Calculated properties

| Compound | Space group | Case | Functional | Remark | Calculated band gap [eV] | experiment |
|---|---|---|---|---|---|---|
| trigonal Ga3Al2BN6 | P3m1 | - | HISS | - | 4.93 | - |
| tetragonal KLi2SeCl | I4mm | - | LAK | - | 3.31 | - |
| tetragonal Mg3Pt2Ag | P4/mmm | - | AM05 | - | 0.00 | - |
| HgAl4As4S | R3m | - | HSE06 | - | 2.02 | - |
| tetragonal SrMnSn | P4/nmm | - | HISS | - | 0.21 | - |
| CaZnGa | P63/mmc | - | HSEsol | - | 0.00 | - |
| trigonal TaPd2P2 | P-3m1 | - | HSEsol | - | 0.00 | - |
| trigonal ordered Ga0.25Al0.75P0.75Sb0.25 | P3m1 | - | PBEsol | - | 0.00 | - |
| trigonal Ba2H3Br | P-3m1 | - | GW (G0W0@PBE) | - | 3.61 | - |
| BaSrCuO2Se | I4/mmm | - | HSEsol | - | 0.00 | - |
| NaCl-type calcium telluride | - | (110) biaxial strain, ε = +4.5% | vdW-DF-cx | - | 1.62 | unstrained CaTe (Fm-3m): optical gap 4.1 eV |
| trigonal Hg3SSe2 | P3m1 | constrained to the Cd3SSe2 lattice | HSE06 | - | 0.00 | - |
| tetragonal Ba2Au2CoO2Se2 | I4/mmm | - | r2SCAN | - | 0.00 | - |
| Sc6Sn2SiTe3 | C2/m | at 0.5 GPa | PBEsol | - | 0.00 | - |
| cubic LiMgAs | F-43m | - | GW (G0W0@HSE06) | - | 2.34 | - |
| tetragonal ReInAl2 | I4/mmm | - | HSE06 | - | 0.00 | - |
| monoclinic MgY4Se7 | Cm | +2% [010] uniaxial strain | DD-RSH-CAM | - | 1.72 | - |
| SbSO | I4/mmm | +2% uniaxial strain along [110] | HISS | doubtful | 0.56 | - |
| rhombohedral MgZn2In2O6 | R3m | (11-20) biaxial strain, ε = -2% | HISS | - | 3.32 | - |
| monoclinic La6As2SbBi3 | C2/m | at 1.5 gigapascals | r2SCAN | - | 0.00 | - |
| rutile stannic oxide | P42/mnm | applied [001]–[110] shear of +3.6% | r2SCAN+D3(BJ) | - | 1.83 | unstrained SnO2 (P42/mnm): band gap 3.5 eV (approximate) |
| B1 beryllia | - | - | r2SCANh | - | 10.40 | BeO (P63mc): band gap 10.59 eV (ground-state structure, not zinc-blende) |
| rhombohedral Ge3Sn6C | R3m | at 3 gigapascals | HSEsol | - | 0.00 | - |
| PbSnO3 | R-3 | - | LAK | - | 3.58 | PbSnO3 (Fd-3m): band gap 2.8 eV (powder, UV-vis diffuse reflectance) |
| rhombohedral RbCl3 | R-3m | constrained to the KCl3 lattice | HSE06 | - | 4.08 | - |
| cubic Pt6Al2B | Fm-3m | constrained to the Rh6Al2B lattice | r2SCAN | - | 0.00 | - |
| cubic TiW3 | Fm-3m | - | r2SCAN | - | 0.00 | - |
| chalcopyrite CuTlSe2 | - | - | HSE06 | - | 0.00 | - |
| trigonal Sn3Se4Te2 | P3m1 | - | rVV10 | - | 0.00 | - |
| tetragonal RuNiCuAl3 | P4mm | - | r2SCAN+rVV10 | - | 0.00 | - |
| rhombohedral MgLu2SnO6 | R-3 | constrained to the MgLa2SnO6 lattice | DD-RSH-CAM | - | 6.47 | - |
| hexagonal Zr4GaN2S | P-6m2 | - | LDA | - | 0.00 | - |